{"compound": "CaAu2Si2", "space_group": "I4/mmm", "system": "pH: 7", "method": "a Pourbaix diagram (r²SCAN, with tabulated energies of ions and oxides)", "ΔG_pbx (pH 7, 1.23 V) [eV/atom]": 4.64, "fraction of non-O, non-H atoms dissolved or released as gas at pH 7 and 1.23 V [%]": 60, "volume of O-bearing solid corrosion products normalized to the volume of material consumed (pH 7, 1.23 V)": 0.0}
{"compound": "Hf2Zr3Ir3N", "space_group": "P63/mcm", "system": "pH: 7", "method": "a Pourbaix diagram (r²SCAN, with tabulated energies of ions and oxides)", "ΔG_pbx (pH 7, 1.23 V) [eV/atom]": 5.75, "fraction of non-O, non-H atoms dissolved or released as gas at pH 7 and 1.23 V [%]": 11, "volume of O-bearing solid corrosion products normalized to the volume of material consumed (pH 7, 1.23 V)": 1.8}
{"compound": "AuMg₂Li", "space_group": "Fm-3m, #225", "system": "pH: 7", "method": "a Pourbaix diagram (r²SCAN, with tabulated energies of ions and oxides)", "ΔG_pbx (pH 7, 1.23 V) [eV/atom]": 3.91, "fraction of non-O, non-H atoms dissolved or released as gas at pH 7 and 1.23 V [%]": 75, "volume of O-bearing solid corrosion products normalized to the volume of material consumed (pH 7, 1.23 V)": 0.0}
{"compound": "Nb₈Ba₅O₁₈", "space_group": "P4/mmm, #123", "system": "pH: 7", "method": "a Pourbaix diagram (r²SCAN, with tabulated energies of ions and oxides)", "ΔG_pbx (pH 7, 1.23 V) [eV/atom]": 0.85, "fraction of non-O, non-H atoms dissolved or released as gas at pH 7 and 1.23 V [%]": 38, "volume of O-bearing solid corrosion products normalized to the volume of material consumed (pH 7, 1.23 V)": 0.8}
{"compound": "SnZn₂Au₂", "space_group": "I4/mmm, #139", "system": "pH: 7", "method": "a Pourbaix diagram (r²SCAN, with tabulated energies of ions and oxides)", "ΔG_pbx (pH 7, 1.23 V) [eV/atom]": 2.35, "fraction of non-O, non-H atoms dissolved or released as gas at pH 7 and 1.23 V [%]": 40, "volume of O-bearing solid corrosion products normalized to the volume of material consumed (pH 7, 1.23 V)": 0.4}
{"compound": "Sn₄Sr", "space_group": "Cmcm, #63", "system": "pH: 7", "method": "a Pourbaix diagram (r²SCAN, with tabulated energies of ions and oxides)", "ΔG_pbx (pH 7, 1.23 V) [eV/atom]": 5.55, "fraction of non-O, non-H atoms dissolved or released as gas at pH 7 and 1.23 V [%]": 20, "volume of O-bearing solid corrosion products normalized to the volume of material consumed (pH 7, 1.23 V)": 1.0}
{"compound": "GaMgLi", "space_group": "Pnma, #62", "system": "pH: 7", "method": "a Pourbaix diagram (r²SCAN, with tabulated energies of ions and oxides)", "ΔG_pbx (pH 7, 1.23 V) [eV/atom]": 5.12, "fraction of non-O, non-H atoms dissolved or released as gas at pH 7 and 1.23 V [%]": 67, "volume of O-bearing solid corrosion products normalized to the volume of material consumed (pH 7, 1.23 V)": 0.5}
{"compound": "Mg₄Ba₃Ge₄", "space_group": "I4/mmm, #139", "system": "pH: 7", "method": "a Pourbaix diagram (r²SCAN, with tabulated energies of ions and oxides)", "ΔG_pbx (pH 7, 1.23 V) [eV/atom]": 5.95, "fraction of non-O, non-H atoms dissolved or released as gas at pH 7 and 1.23 V [%]": 100, "volume of O-bearing solid corrosion products normalized to the volume of material consumed (pH 7, 1.23 V)": 0.0}
{"compound": "W₂NaO₆", "space_group": "Fm-3m, #225", "system": "pH: 7", "method": "a Pourbaix diagram (r²SCAN, with tabulated energies of ions and oxides)", "ΔG_pbx (pH 7, 1.23 V) [eV/atom]": 0.19, "fraction of non-O, non-H atoms dissolved or released as gas at pH 7 and 1.23 V [%]": 100, "volume of O-bearing solid corrosion products normalized to the volume of material consumed (pH 7, 1.23 V)": 0.0}
{"compound": "MgCu2Al", "space_group": "P3m1", "system": "pH: 7", "method": "a Pourbaix diagram (r²SCAN, with tabulated energies of ions and oxides)", "ΔG_pbx (pH 7, 1.23 V) [eV/atom]": 4.19, "fraction of non-O, non-H atoms dissolved or released as gas at pH 7 and 1.23 V [%]": 25, "volume of O-bearing solid corrosion products normalized to the volume of material consumed (pH 7, 1.23 V)": 1.6}
{"compound": "scheelite-type ScLiF₄", "system": "pH: 7", "method": "a Pourbaix diagram (r²SCAN, with tabulated energies of ions and oxides)", "ΔG_pbx (pH 7, 1.23 V) [eV/atom]": 0.18, "fraction of non-O, non-H atoms dissolved or released as gas at pH 7 and 1.23 V [%]": 83, "volume of O-bearing solid corrosion products normalized to the volume of material consumed (pH 7, 1.23 V)": 0.5}
{"compound": "Al₂PtLi", "space_group": "Fm-3m, #225", "system": "pH: 7", "method": "a Pourbaix diagram (r²SCAN, with tabulated energies of ions and oxides)", "ΔG_pbx (pH 7, 1.23 V) [eV/atom]": 4.52, "fraction of non-O, non-H atoms dissolved or released as gas at pH 7 and 1.23 V [%]": 25, "volume of O-bearing solid corrosion products normalized to the volume of material consumed (pH 7, 1.23 V)": 2.3}
{"compound": "LiB₃O₅", "space_group": "I-42d, #122", "system": "pH: 7", "method": "a Pourbaix diagram (r²SCAN+rVV10, with tabulated energies of ions and oxides)", "ΔG_pbx (pH 7, 1.23 V) [eV/atom]": 0.21, "fraction of non-O, non-H atoms dissolved or released as gas at pH 7 and 1.23 V [%]": 100, "volume of O-bearing solid corrosion products normalized to the volume of material consumed (pH 7, 1.23 V)": 0.0}
{"compound": "Au₂MgY", "space_group": "Fm-3m, #225", "system": "pH: 7", "method": "a Pourbaix diagram (r²SCAN, with tabulated energies of ions and oxides)", "ΔG_pbx (pH 7, 1.23 V) [eV/atom]": 3.34, "fraction of non-O, non-H atoms dissolved or released as gas at pH 7 and 1.23 V [%]": 50, "volume of O-bearing solid corrosion products normalized to the volume of material consumed (pH 7, 1.23 V)": 0.0}
{"compound": "Zr₅Li₂S₈", "space_group": "C2/m, #12", "system": "pH: 7", "method": "a Pourbaix diagram (r²SCAN, with tabulated energies of ions and oxides)", "ΔG_pbx (pH 7, 1.23 V) [eV/atom]": 5.85, "fraction of non-O, non-H atoms dissolved or released as gas at pH 7 and 1.23 V [%]": 67, "volume of O-bearing solid corrosion products normalized to the volume of material consumed (pH 7, 1.23 V)": 0.6}
{"compound": "LaThN2Br", "space_group": "P3m1", "system": "pH: 7", "method": "a Pourbaix diagram (r²SCAN+rVV10, with tabulated energies of ions and oxides)", "ΔG_pbx (pH 7, 1.23 V) [eV/atom]": 3.01, "fraction of non-O, non-H atoms dissolved or released as gas at pH 7 and 1.23 V [%]": 80, "volume of O-bearing solid corrosion products normalized to the volume of material consumed (pH 7, 1.23 V)": 0.4}